## tetragonal In2SbAs [I-42d]
HSE06+D3 results
ΔE_f: -0.2 eV/atom

## tetragonal RhSn4 [I41/acd]
r2SCAN results
ΔE_f: -0.2 eV/atom

## rock-salt tin telluride [Fm-3m], no spin
HSEsol results
ΔE_f: -0.3 eV/atom
observed: SnTe (Fm-3m): formation enthalpy -61.9 kJ/mol (298.15 K)

## rhombohedral Mn3Nb(PO4)6 [R3]
r2SCAN results
ΔE_f: -2.2 eV/atom

## tetragonal BaZn12 [I4/mmm]
r2SCAN results
ΔE_f: -0.1 eV/atom

## calcium metagermanate perovskite [Pnma]
r2SCAN results
ΔE_f: -2.5 eV/atom
observed: CaGeO3 (triclinic, P-1): formation enthalpy -1285.3 kJ/mol, or -2.6642 eV/atom (298 K)

## monoclinic Li5GaGe2O8 [Pc]
r2SCAN results
ΔE_f: -2.1 eV/atom

## trigonal Sr3LaMg8(PO4)8 [P3]
PBE0 results
ΔE_f: -2.8 eV/atom

## triclinic Rb2In2B2P4O16(OH)2 [P-1]
r2SCAN results
ΔE_f: -2.3 eV/atom

## cubic Sc3AuN [Pm-3m]
r2SCAN results
ΔE_f: -1.3 eV/atom

## orthorhombic GdYCu4 [Imm2]
r2SCAN results
ΔE_f: -0.2 eV/atom

## orthorhombic YMn2B6 [Immm], no spin
r2SCAN results
ΔE_f: -0.5 eV/atom

## hexagonal Nb2Mn3Al [P63/mmc]
r2SCAN results
ΔE_f: -0.2 eV/atom

## ScAu4 [I4/m]
r2SCAN results
ΔE_f: -0.6 eV/atom
observed: formation enthalpy -286.5 kJ/mol (high-temperature direct synthesis calorimetry)

## hexagonal AcMg6Au4 [P-6m2]
r2SCAN results
ΔE_f: -0.6 eV/atom

## rhombohedral lithium monoboride [R-3m]
r²SCAN+rVV10 results
ΔE_f: -0.2 eV/atom

## monoclinic Sc3Se2S2 [C2/m]
r2SCAN results
ΔE_f: -2.1 eV/atom

## cubic KNa2 [Fd-3m]
r²SCAN+rVV10 results
ΔE_f: 0.0 eV/atom
observed: KNa2 (C14, P63/mmc): formation enthalpy -3.13 kJ/mol

## Ni2V4O9 [P-1]
r²SCAN+U results
ΔE_f: -2.1 eV/atom

## triclinic LaYTa2(PO4)4(SO4)2 [P1]
HSE06 results
ΔE_f: -2.5 eV/atom

## orthorhombic Fe10OF19 [Amm2]
r²SCAN+U results
ΔE_f: -2.5 eV/atom

## triclinic iron(II) titanate [P-1]
r²SCAN+U+rVV10 results
ΔE_f: -2.6 eV/atom
observed: FeTiO3 (ilmenite, R-3): formation enthalpy -1236.6 kJ/mol (298.15 K)

## K2Ir3O8 [C2/m]
r2SCAN results
ΔE_f: -1.1 eV/atom

## monoclinic Na2PdF5 [C2/c]
r²SCAN+rVV10 results
ΔE_f: -2.3 eV/atom

## orthorhombic Mn6FeCo5 [Immm]
r2SCAN results
ΔE_f: -0.1 eV/atom

## SrGe(PO4)2 [C2/m]
r2SCAN results
ΔE_f: -2.5 eV/atom

## 1T-vanadium disulfide
r²SCAN+rVV10 results
ΔE_f: -1.0 eV/atom

## GaSiO3 [C2/c]
r2SCAN results
ΔE_f: -2.3 eV/atom

## tetragonal Ba4BiAsO [I4mm]
r²SCAN+rVV10 results
ΔE_f: -1.8 eV/atom

## tetragonal ScHf2Sb [I-4]
r2SCAN results
ΔE_f: -0.5 eV/atom

## monoclinic Lu4Ni2PbGe4 [C2/m]
r2SCAN results
ΔE_f: -0.7 eV/atom

## zircon-type tantalum borate
HSE06 results
ΔE_f: -2.8 eV/atom